Calculated properties

When BaSrFe4O8 (P-31m) is calculated with BEEF-vdW (remark: not the ground state; doubtful: it includes the strain energy of another functional's geometry), the formation energy from the elements is -1.77 eV per atom.

We ran DFT-r2SCAN on Cu3AsSe4 (No. 42) and found that its mean atomic volume is 21.4 A^3/atom.

When C8H6S2 (P21/c) (+1.5% uniaxial strain along [001]) is calculated with SCC-DFTB+LJ (tight binding), the electron effective mass m* is 7.47 m_0.

When ordered Ba0.25Sr0.5Ca0.25Te (No. 10) is calculated with MACE-MPA-0 (machine-learned potential), the softest optical mode frequency at q = 0 (negative if unstable) is 47.90 cm⁻¹.

We ran PET-MAD-S 1.6+D3(BJ) (machine-learned potential) on BrI (No. 63) (-3% equibiaxial strain in (001)) (remark: doubtful: it relaxed to a cell whose proportions differ from the given one's by over 8%) and found that its mean atomic volume is 35.3 A^3/atom.

We ran DFT-PBEsol on Y2ScAlO6 (No. 148) (uniaxially strained by -1.6% along [0001]) and found that its E_strained − E_unstrained is 2.299 meV atom⁻¹ and its uniaxial stress (+ tensile, − compressive) is -3.839 GPa.

We ran DFT-PBEsol on Mn2Ga5 (No. 127) (at 12 GPa) and found that its length of lattice vector a is 8.457 angstrom, its c-axis length is 2.589 angstrom, its theoretical density is 8.224 g/cm^3, its mean nearest-neighbor separation is 2.526 angstrom, its minimum distance from Ga to its nearest neighbors is 2.494 angstrom and its longest Ga–neighbour distance in the first coordination sphere is 2.782 angstrom. Measurements on Mn2Ga5 (P4/mbm) at ambient pressure find a = 8.859, c = 2.709 Å (293 K, diffraction).

We ran HISS+SOC on ScHfAl4 (F-43m) and found that its calculated band gap is 0.00 eV.

When MgHfTe2 (No. 194) is calculated with mBEEF, the formation energy from the elements is -0.70 eV per atom.

When PtPd3Ge2Si2 (No. 99) is calculated with PET-OMat-S (machine-learned potential) (remark: without LO-TO splitting), the highest optical phonon frequency at Γ is 372 cm⁻¹.

When half-Heusler ErNiBi (No. 216) is calculated with DFT-PBEsol, the mean atomic volume is 21.7 A^3/atom.

When Sn3Pb5O8 (No. 8) is calculated with DFT-HSE06, the theoretical density is 7.896 g/cm^3, the mean nearest-neighbor separation is 2.179 angstrom, the length of lattice vector a is 11.40 angstrom, the b is 9.147 angstrom, the c-axis length is 8.129 angstrom and the β (conventional cell) is 131.1 deg.

When Fe2CoPd (I4/mmm) (on the lattice of Fe2CoNi) is calculated with PBEsol+DMFT, the largest paramagnetic-state d-shell local moment at long times is 1.738 Bohr magnetons, the largest instantaneous d-shell moment m_inst is 2.340 Bohr magnetons and the m*/m_band is 3.336.

We ran DFT (LDA) on chalcopyrite AgGaTe2 and found that its bulk modulus K is 58 GPa. Experimentally, it has a bulk modulus of 41.21 GPa (powder).

When PdNiSn2 (No. 99) (+4.5% equibiaxial strain in (001)) is calculated with DFT-PBEsol, the density of states within about 0.2 eV of the Fermi energy is 0.450 states/eV per atom, the Fermi-surface average of vF is 5.255 10⁵ m/s, the E_strained − E_unstrained is 41.30 meV atom⁻¹ and the average of the two in-plane principal stresses (tension taken as positive) is 7.692 GPa.

When Mn3PO7 (R3m) is calculated with DFT-PBEsol, the theoretical density is 4.048 g/cm^3, the mean nearest-neighbor separation is 1.709 angstrom, the length of lattice vector a is 7.995 angstrom, the c-axis length is 6.842 angstrom and the mean distance between the manganese site and the 5 closest atoms is 1.955 angstrom.

When Ga2O3 (No. 206) is calculated with revTPSS, the calculated direct band gap is 2.647 eV. In the lab, Ga2O3 (β, monoclinic, C2/m) shows a smallest direct gap of 4.76 eV.

We ran DFT (LDA) on As4Se2S3 (No. 15) and found that its formation energy from the elements is -0.05 eV per atom.

When Cr8Ir (No. 139) (uniaxially strained by -3% along [001]) is calculated with DFT-PBEsol, the density of states within about 0.2 eV of the Fermi energy is 1.032 states/eV per atom, the E_strained − E_unstrained is 14.70 meV atom⁻¹ and the uniaxial stress (+ tensile, − compressive) is -13.72 GPa.

When SrPt4O8 (No. 166) is calculated with DFT-r2SCAN, the theoretical density is 8.145 g/cm^3, the mean nearest-neighbor separation is 2.105 angstrom, the length of lattice vector a is 6.400 angstrom, the c-axis length is 17.17 angstrom and the mean distance between the platinum site and the 6 closest atoms is 2.086 angstrom.

When V2MoO8 (No. 35) (uniaxially strained by -0.75% along [100]) is calculated with GW (G0W0 from r²SCAN), the calculated direct band gap is 2.541 eV.

When Ca2FeBiO6 (C2/m) is calculated with DFT-PBEsol (remark: not the ground state), the net spin moment is 0.29 Bohr magnetons per atom.

We ran r²SCAN+D3(BJ) on Sc2GeCl2 (No. 166) (using the Y2GeCl2 cell parameters) and found that its mean nearest-neighbor separation is 2.748 angstrom and its mean distance between the scandium site and the 6 closest atoms is 2.756 angstrom.

When TaMo3Ir2Co2 (No. 42) is calculated with DFT-PBEsol, the formation energy from the elements is -0.20 eV per atom.